According to GGA-PBEsol, Pb2SnS3 [Immm] (started as Imm2) has a mean atomic volume of 25 A^3/atom.

According to r²SCAN, Al2BaB2O7 [Cmcm, #63] has a mean atomic volume of 12 A^3/atom.

At the r²SCAN level, Zn4CdMgSe6 [P3m1, #156] (uniaxial [1-100] strain of -2.25%) shows a mean atomic volume of 24 A^3/atom.

According to MACE-MPA-0 (machine-learned potential), BiCa2CsO5 [Immm, #71] has a mean atomic volume of 17 A^3/atom.

According to PET-OMat-S (machine-learned potential), Ga8RuU2 [P4/mmm, #123] (uniaxial [001] strain of +1.6%) (remark: not the ground state) has a mean atomic volume of 19 A^3/atom. In the lab, unstrained Ga8RuU2 (P4/mmm) shows a volume of 18.53 Å³/atom (diffraction).

According to PET-OMat-S (machine-learned potential), Cd3PbSeTe3 [Pmm2, #25] (biaxial ε∥ = +0.5%, (001) plane) has a mean atomic volume of 38 A^3/atom.

According to HSE06, Ca2GeS4 [P21/m, #11] (uniaxial [001] strain of -2.4%) has a mean atomic volume of 23 A^3/atom.

At the WC level, CsPtF6 [R-3m] (-2% uniaxial strain along [1-100]) shows a mean atomic volume of 17 A^3/atom.

According to GGA-PBEsol, CdH12TeO9 [R3, #146] (at 3 GPa) has a mean atomic volume of 9 A^3/atom.

According to r²SCAN, MnPbC2O6 [R-3m, #166] has a mean atomic volume of 12 A^3/atom.

At the r²SCAN level, Zr3As4 [I-43d, #220] (uniaxial [001] strain of -2.4%) shows a mean atomic volume of 19 A^3/atom.

According to r²SCAN, Zr2Si [I4/mcm, #140] (uniaxial [110] strain of -1.2%) has a mean atomic volume of 19 A^3/atom. As measured, unstrained Zr2Si (I4/mcm) has a volume of 19.39 Å³/atom (diffraction).

At the PET-OMat-S (machine-learned potential) level, 6H-ZnS shows a mean atomic volume of 20 A^3/atom. Experiment gives ZnS (8-layer polytype, P63mc) a volume of 19.71 Å³/atom (diffraction).

According to GGA-PBEsol, TiYGe [P4/nmm, #129] has a mean atomic volume of 20 A^3/atom. In experiments on TiYGe (P4/nmm), the volume is 20.85 Å³/atom (diffraction).

At the GGA-PBEsol level, Zn2Be4Se5Te [P3m1, #156] (biaxial ε∥ = +1%, (0001) plane) shows a mean atomic volume of 20 A^3/atom.

According to r²SCAN, Nb2N [I41/amd, #141] has a mean atomic volume of 13 A^3/atom.

At the r²SCAN+D3(BJ) level, C6Cl4S4 [P21/c, #14] (uniaxial [001] strain of +1.2%) shows a mean atomic volume of 20 A^3/atom.

At the MACE-MPA-0 (machine-learned potential) level, Pd6IrCr [P4/mmm, #123] shows a mean atomic volume of 15 A^3/atom.

According to GGA-PBEsol, IrTa9 [C2/m, #12] has a mean atomic volume of 17 A^3/atom.

According to rMS-RPBEl, SnZn2Pt3 [P-3m1, #164] has a mean atomic volume of 15 A^3/atom.

According to HSE06, CuFeAg2P2O8 [P-4, #81] (remark: doubtful: it relaxed to a cell whose proportions differ from the given one's by over 8%) has a mean atomic volume of 14 A^3/atom.

At the GGA-PBEsol level, Mg3CdSe2Te2 [R3m, #160] shows a mean atomic volume of 30 A^3/atom.

According to r²SCAN, PbGe2SeTe2 [Cm, #8] has a mean atomic volume of 29 A^3/atom.

At the GFN1-xTB (tight binding) level, NbMo3Se7Te [P3m1] (-1% biaxial strain in the (0001) plane) shows a mean atomic volume of 19 A^3/atom.